Within GGA-PBEsol, a Ga5AsSb4(010) slab (Cm) (6.4 Å film) is found to have an electron work function of 4.72 eV.
Si7C (P-43m) was studied in GFN1-xTB (tight binding), where its mean atomic volume equals 18.9 A^3/atom.
Within SevenNet-0 (machine-learned potential), Al5P4As (I-4) is found to have a mean atomic volume of 21.3 A^3/atom.
An ultrathin sheet of TlGaSeTe (R3m) (3 layers) was studied in MS2, where its computed band gap equals 0.00 eV.
Within DFT-LDA, an orthorhombic Ag2SO4(001) slab (Fddd) (6.1 Å film) is found to have a computed smallest valence-to-conduction band gap at the same k-point of 1.680 eV.
Within PET-OMAD-S (machine-learned potential), orthorhombic OsB2 (Pmmn) is found to have a formation energy from the elements of -0.23 eV per atom.
Mg8As4BrCl3 (R-3m) was studied in HSE06@PBE, where its computed band gap equals 1.42 eV.
The (110) surface of Rb2ClBr (P4/mmm) (11.6 Å film) was studied in PBE0@PBE, where its computed band gap equals 5.77 eV.
Within SCAN, a Cu substitutional on Pd (CuPd) in MgCu2-type BaPd2 (1 in 16) (remark: doubtful: it includes the strain energy of another functional's geometry) is found to have a ΔE_sub of 1.07 eV.
Within optB88-vdW, a hcp Rh(10-11) slab (8.3 Å film) is found to have a computed band gap of 0.00 eV. Measurements on bulk Rh (phase not stated) find a band gap of 0 eV (a metal, no gap).
Within r²SCAN, a Ga substitutional on Cd (GaCd) in NaCdSb (Pnma) (1 in 8) is found to have a computed ε(lowest unoccupied) − ε(highest occupied) of 0.000 eV.
The (0001) facet of gray antimony (Sb) (11.1 Å film) was studied in PW91+SOC (remark: doubtful), where its average DOS within approximately ±0.2 eV of the Fermi level equals 0.080 states/eV per atom.
Within HSE, an In substitutional on W (InW) (site 2 of 2) in W3MoS8 (P-6m2) (1 in 12) (remark: doubtful: the moment doesn't fit the electron count, so bands are partly filled on this k-mesh) is found to have a computed largest gap near EF of 0.322 eV, a computed ε(lowest unoccupied) − ε(highest occupied) of 0.000 eV, a total spin magnetic moment of the cell of 0.519 μ_B and a maximum spin magnetic moment on a single atom of 0.077 μ_B. Measurements on Mo0.25W0.75S2 (alloy, P63/mmc) find an optical gap of 1.9 eV (1 layer, reflectance contrast at room temperature).
Within r²SCAN, a neutral Ga-on-In antisite defect (GaIn) (site 1 of 3) in In3Ga2AlN6 (Cm) (36-atom cell) is found to have an average nearest-neighbor outward relaxation at the defect site of -0.156 Å and a largest displacement magnitude among host-lattice atoms of 0.165 Å.
Within PBE+D3(BJ), CdZn3Se2Te2 (Cmm2) is found to have a formation energy from the elements of -0.49 eV per atom.
Within RPBE, a sheet of WMoTe4 (C2/m) (1 layer) (remark: doubtful: it includes the strain energy of another functional's geometry) is found to have a formation energy from the elements of -0.19 eV per atom.
The neutral Ti vacancy (VTi) in Ti4H5 (P-42m) (36-atom cell, H-rich) was studied in DFT-LDA (remark: doubtful: it includes the strain energy of another functional's geometry), where its energy of formation equals 1.73 eV.
A neutral C-on-Cl antisite defect (CCl) (site 1 of 2) in a sheet of Sc4COCl4 (20-atom cell) was studied in PW91 (remark: doubtful), where its average DOS within approximately ±0.4 eV of the Fermi level equals 0.181 states/eV per atom.
An O substitutional on N (ON) (site 4 of 4) in GeSi2N4 (P2_1/m) (1 in 16) was studied in MACE-MPA-0 (machine-learned potential), where its ΔE_sub equals -1.90 eV.
Within GGA-PBEsol, a neutral Al vacancy in Sc2AlN3 (P-3m1) (24-atom cell) is found to have an average nearest-neighbor outward relaxation at the defect site of 0.123 Å and a largest displacement magnitude among host-lattice atoms of 0.124 Å.
Within GGA-PBEsol, a (11-20)-oriented film of AgAl3 (about 10 Å thick) is found to have an average DOS within approximately ±0.2 eV of the Fermi level of 0.435 states/eV per atom.
Within GFN1-xTB (tight binding), MoSSe (P3m1) (remark: doubtful: it relaxed to a cell whose proportions differ from the given one's by over 8%) is found to have a computed largest gap near EF of 0.592 eV and a computed ε(lowest unoccupied) − ε(highest occupied) of 0.592 eV. Experimentally, MoSSe (P3m1) has an optical gap of 1.78 eV (film, 1 layer, 0 K, photoluminescence of the neutral exciton).
Within SevenNet-0 (machine-learned potential), BaSrCuWO6 (I-4) (remark: doubtful) is found to have a ΔH_mix relative to Sr2CuWO6 (I4/m) and Ba2CuWO6 (I4/m) of 10.07 meV atom⁻¹.
Within GGA-PBEsol, a neutral Ti vacancy in TiNbH4 (R-3m) (24-atom cell) is found to have an average DOS within approximately ±0.4 eV of the Fermi level of 0.305 states/eV per atom.